Task: estimate the DFT (PBEsol) result for Ti2CuAl9 (space group P-3m1, no. 164).
Answer: lowest optical phonon frequency at Γ (imaginary shown as negative) 48.45 cm^-1, 300 K lattice-scattering resistivity in the basal plane 15.18 micro-ohm cm, ρ_c (phonon-limited, 300 K) 32.43 micro-ohm cm, electron-phonon mass enhancement parameter λ 0.414 and mean free path l_e of conduction electrons at 300 K 7.475 nm

Task: estimate the PET-OMat-S (machine-learned potential) result for LaFe2In2B (space group P4/mmm, no. 123).
Answer: B_0 89 GPa

As measured, MnFe2Si (Fm-3m) has a saturation moment per atom of 0.4625 μB (2 K, spontaneous magnetization).
Q: What does WC give for MnFe2Si (space group Fm-3m, no. 225)?
A: The magnetic moment is 0.75 μB per atom.

Q: What does DFT (PBEsol) give for HgZn5S4Te2 (space group R3, no. 146)?
A: The lowest optical phonon frequency at Γ (imaginary shown as negative) is 40.53 cm^-1.